DFT results

Y3Mg3CuZn2 in P-62m by r²SCAN -> phonon-limited resistivity at 300 K 44.0 μΩ cm
MgZnS2 in Cm by r²SCAN -> largest longitudinal e 0.28 C/m², largest longitudinal d 3.7 pC/N, largest shear d 7.0 pC/N, size of hydrostatic d 0.0 pC/N, largest longitudinal g 54.7 mV m/N, largest thickness coupling k2 1.0 %
Mg2Te2O7 in Cm by r²SCAN -> electronic permittivity 3.50, ionic permittivity 7.29, refractive index 1.87, birefringence 0.220, reflectance below the gap 0.092, electronic polarisability 15.7 Å³ per formula unit
YAlSi in Cmcm by r²SCAN -> resistivity rise at 300 K 0.39 % per K, resistivity at 77 K 1.6 μΩ cm, resistivity of 8nm wire along best of three axes at 300 K 26 μΩ cm, current weighted mean free path at 300 K 14 nm, Drude lifetime at 300 K 17 fs, electronic thermal conductivity by Wiedemann Franz at 300 K 47 W/(m K)
CoFeS2 in Aem2 by r2SCAN+rVV10 -> mean on site force constant (Co) 138 N/m, mean on site force constant (Fe) 172 N/m, mean on site force constant (S) 148 N/m
BaNd2ZnS5 in I4/mcm by r²SCAN -> mean longitudinal polar phonon 32 meV
Nd3WO6(BO3) in P63 by r²SCAN -> rms displacement along one axis at 298 K (Nd) 0.068 Å, rms displacement along one axis at 298 K (W) 0.059 Å, rms displacement along one axis at 298 K (B) 0.073 Å, rms displacement along one axis at 298 K (O) 0.087 Å
ZrGeSb in P4/nmm by r²SCAN -> mean on site force constant (Zr) 174 N/m, mean on site force constant (Ge) 106 N/m, mean on site force constant (Sb) 115 N/m
YBi2ScO6 in R3 by r²SCAN (remark: signs depend on the cell's orientation) -> piezoelectric stress coefficient (e11) -0.55 C/m², piezoelectric stress coefficient (e14) -0.50 C/m², piezoelectric stress coefficient (e15) -2.32 C/m², piezoelectric stress coefficient (e22) -1.80 C/m², piezoelectric stress coefficient (e31) -3.32 C/m², piezoelectric stress coefficient (e33) -2.42 C/m²
KTe3O6F in R-3 by r²SCAN -> highest phonon frequency 758 cm-1, highest longitudinal phonon frequency at gamma 752 cm-1, mean phonon frequency 298 cm-1, Debye temperature of the mean phonon frequency 571 K, widest phonon gap 104 cm-1, zero point energy 55.4 meV/atom
Mg3Se2S in Immm, holes by HSE06 + spin-orbit coupling -> Seebeck coefficient at 600 K (doping 1e+18 per cm³) 659 μV/K, Seebeck coefficient at 600 K (doping 1e+19 per cm³) 461 μV/K, Seebeck coefficient at 600 K (doping 1e+20 per cm³) 269 μV/K, Seebeck coefficient at 600 K (doping 1e+21 per cm³) 109 μV/K
Ba3AlAs3 in Cmce, at a temperature of 600 K by r2SCAN+rVV10 -> frequency below which heat is carried in 100 nm grains (50%) 31 cm-1, frequency below which heat is carried in 100 nm grains (90%) 80 cm-1
ZrP2Se6 in R3 by r2SCAN+rVV10 -> vibrational free energy (50 K) 35 meV/atom, vibrational free energy (100 K) 30 meV/atom, vibrational free energy (200 K) 9 meV/atom, vibrational free energy (298 K) -22 meV/atom, vibrational free energy (600 K) -160 meV/atom, vibrational free energy (1000 K) -401 meV/atom
Sn3GeO5 in P2_1, valence-band holes by HSE06 + spin-orbit coupling -> Seebeck coefficient at 300 K (doping 1e+18 per cm³) 471 μV/K, Seebeck coefficient at 300 K (doping 1e+19 per cm³) 276 μV/K, Seebeck coefficient at 300 K (doping 1e+20 per cm³) 109 μV/K, Seebeck coefficient at 300 K (doping 1e+21 per cm³) 33 μV/K
AgAuSe in P21 by r2SCAN+rVV10 -> rms displacement along one axis at 0 K (Ag) 0.050 Å, rms displacement along one axis at 0 K (Au) 0.040 Å, rms displacement along one axis at 0 K (Se) 0.046 Å
Ca4AsPO in I4mm by r²SCAN -> largest shear thickness coupling k2 1.9 %, largest clamped film e31f 0.34 C/m², largest harvesting figure 0.55 GPa
ZrSnO4 in I-4m2 by r²SCAN (remark: without LO-TO splitting) -> highest zone-center phonon frequency 708 cm-1
Al5As3Se3 in Pmm2 by r²SCAN -> highest polar longitudinal frequency 430 cm-1
FeSc2S4 in Fd-3m by r2SCAN+U and PBEsol+U -> static dielectric constant 17.2; vs experimental value: static permittivity = 10 (polycrystal, oscillator fit to far-infrared reflectivity scaled to THz data)
SrTb2O4 in Pnma, at a temperature of 300 K by r²SCAN -> frequency below which heat is carried in 100 nm grains (50%) 80 cm-1, frequency below which heat is carried in 100 nm grains (90%) 163 cm-1
Cu2InAlSe4 in I-42m, holes by HSE06 + spin-orbit coupling -> highest power factor over relaxation time (300 K) 12 ×10¹⁰ W/(m K² s), highest power factor over relaxation time (600 K) 41 ×10¹⁰ W/(m K² s), highest power factor over relaxation time (900 K) 73 ×10¹⁰ W/(m K² s)
double perovskite NaLa2RuO6, at a temperature of 600 K by r²SCAN -> frequency below which heat is carried (50%) 47 cm-1, frequency below which heat is carried (90%) 153 cm-1
KMnO4 in Pnma, CB electrons by r2SCAN + spin-orbit coupling (remark: The electrons are so heavy that they may hop rather than move in bands, which the calculation assumes) -> Seebeck coefficient at 300 K (doping 1e+18 per cm³) -778 μV/K, Seebeck coefficient at 300 K (doping 1e+19 per cm³) -579 μV/K, Seebeck coefficient at 300 K (doping 1e+20 per cm³) -381 μV/K, Seebeck coefficient at 300 K (doping 1e+21 per cm³) -186 μV/K
TlBa2SbO6 in Fm-3m, valence-band holes by r2SCAN + spin-orbit coupling (remark: The undoped crystal's own electrons and holes change the coefficient by 10 μV/K or more up to 10¹⁹ per cm³ at 300 K, up to 10²⁰ at 600 K and up to 10²¹ at 900 K, and the second set's often at heavier doping and lower temperature too. Those values, of which some even have their sign reversed, hang on the gap, and on giving electrons and holes the same relaxation time. r2SCAN usually makes a gap too narrow. HSE06 gives these bands a gap of 1.10 eV) -> Seebeck coefficient at 600 K (doping 1e+18 per cm³) -132 μV/K, Seebeck coefficient at 600 K (doping 1e+19 per cm³) -71 μV/K, Seebeck coefficient at 600 K (doping 1e+20 per cm³) 363 μV/K, Seebeck coefficient at 600 K (doping 1e+21 per cm³) 241 μV/K